First-principles data

formula & space group & case & functional & remark & energy of formation [eV per atom] & expt. \\
\hline
Rh-Ag-Cu compound RhAgCu & P3m1 & - & GGA-PBEsol & - & 0.15 & - \\
gallium aluminum selenide (Ga$_{3}$AlSe$_{6}$) & Cm & - & r²SCAN & doubtful: it includes the strain energy of another functional's geometry & -0.66 & - \\
Cd$_{3}$ZnSSe$_{3}$ & R3m & - & GGA-PBE & - & -0.65 & - \\
sodium antimonide (NaSb) & P6$_{3}$/mmc & started as wurtzite & PET-OMat-S (machine-learned potential) & - & 0.31 & NaSb (P21/c): formation enthalpy -62.75 kJ/mol, or -0.3252 eV/atom (298.15 K, National Bureau of Standards selected value) \\
potassium thallium chloride (KTlCl$_{2}$) & P$\bar{3}$m1 & - & PET-MAD-S 1.6 (machine-learned potential) & - & -1.71 & - \\
A15 Nb3Si & Pm-3n & - & GGA-PBE & doubtful: it includes the strain energy of another functional's geometry & -0.35 & - \\
magnesium copper cobalt oxide (MgCu$_{2}$CoO$_{4}$) & Pm & - & GGA-PBEsol & - & -1.04 & - \\
Mg$_{2}$AsH & P4/mmm & - & GGA-PBE & - & -0.41 & - \\
rhombohedral WS$_{2}$ & - & - & r2SCAN+rVV10 & - & -0.99 & WS2 (C7, P63/mmc): formation enthalpy -259.4 kJ/mol, or -0.8962 eV/atom (298.15 K) \\
Ta$_{4}$SSe$_{7}$ & P3m1 & - & r²SCAN & doubtful: it includes the strain energy of another functional's geometry & -0.95 & - \\
YScAl2N4 & R-3m & - & PET-OMAD-S (machine-learned potential) & - & -1.51 & - \\
η2-AlCu & C2/m & started as P-1 & PBE+D3 & doubtful: it includes the strain energy of another functional's geometry & -0.22 & formation enthalpy -9.8 kcal/mol (298 K) \\
hafnium zirconium niobium oxide (Hf$_{2}$ZrNbO$_{8}$) & Pmm2 & - & GGA-PBEsol & - & -3.28 & - \\
B$_{4}$N$_{3}$P & Imm2 & - & PET-OMAD-S (machine-learned potential) & doubtful: it includes the strain energy of another functional's geometry & -0.55 & - \\
tungsten sulfide (WS$_{3}$) & Pm$\bar{3}$m & - & PW91 & doubtful: it includes the strain energy of another functional's geometry & -0.01 & - \\
titanium molybdenum sulfide (TiMo$_{3}$S$_{8}$) & P$\bar{6}$m2 & - & PET-OMAD-S (machine-learned potential) & doubtful: it includes the strain energy of another functional's geometry & -1.03 & - \\
niobium platinum sulfide (NbPtS$_{4}$) & P2/m & - & r2SCAN+D3(BJ) & - & -0.74 & - \\
Hf$_{3}$GeO$_{8}$ & P$\bar{4}$m2 & - & GGA-PBEsol & - & -2.94 & - \\
Ti-Nb-Pt compound Ti$_{2}$NbPt & Fm$\bar{3}$m & - & r²SCAN & - & -0.58 & - \\
magnesium cadmium zinc oxide (Mg$_{2}$CdZnO$_{4}$) & P4/mmm & - & r2SCAN+rVV10 & doubtful: it includes the strain energy of another functional's geometry & -2.14 & - \\
In3P2As & Cm & Cm order with 39% unlike pairs & GGA-PBEsol & - & -0.19 & - \\
HfNb$_{7}$C$_{2}$N$_{6}$ & Pmm2 & - & r²SCAN & - & -1.14 & - \\
Ag2Cu3NiSn2 & Pm & - & PET-OMat-S (machine-learned potential) & - & 0.04 & - \\
hafnium tungsten carbide (HfW$_{3}$C$_{4}$) & P$\bar{4}$3m & - & PET-OMAD-S (machine-learned potential) & - & 0.29 & - \\